Simulation summary

formula & space group & case & theory & remark & highest zone-center phonon [cm⁻¹] & observed \\
\hline
RuSi$_2$ & Fm$\bar{3}$m & - & vdW-DF-cx & without LO-TO splitting & 267 & - \\
Pt$_2$Si (diplatinum silicide) & I4/mmm & - & PBEsol & without LO-TO splitting & 344 & - \\
beta-NOTa & - & - & PBE & without LO-TO splitting & 809 & highest zone-centre phonon 835 cm⁻¹ (powder, Raman at ambient conditions) \\
ordered In$_{0.5}$Al$_{0.5}$P$_{0.5}$Sb$_{0.5}$ & Pmm2 & -1% axial strain in the [001] direction & PET-OMAD-S+D3(BJ) (machine-learned potential) & without LO-TO splitting & 396 & - \\
ZrSe$_2$ (zirconium(IV) selenide) & P$\bar{3}$m1 & lattice fixed to that of PtSe$_2$ & LDA & without LO-TO splitting & 267 & - \\
CuIrTi$_2$ & P2$_1$/m & - & LDA & without LO-TO splitting & 293 & - \\
hcp metallic silver & - & - & PBEsol & without LO-TO splitting & 178 & - \\
KLiH2S2 & P-4m2 & at 4 GPa & PBEsol & without LO-TO splitting & 2458 & - \\
Pb2SeTe & R3m & on the lattice of Hg2SeTe & SevenNet-l3i5 (machine-learned potential) & without LO-TO splitting & 133 & - \\
PtSiTa & F$\bar{4}$3m & - & MACE-MPA-0 (machine-learned potential) & without LO-TO splitting & 236 & - \\
COSnSr & P3m1 & - & rev-vdW-DF2 & without LO-TO splitting & 502 & - \\
B2 RhY & - & - & PET-OMAD-S (machine-learned potential) & without LO-TO splitting & 148 & - \\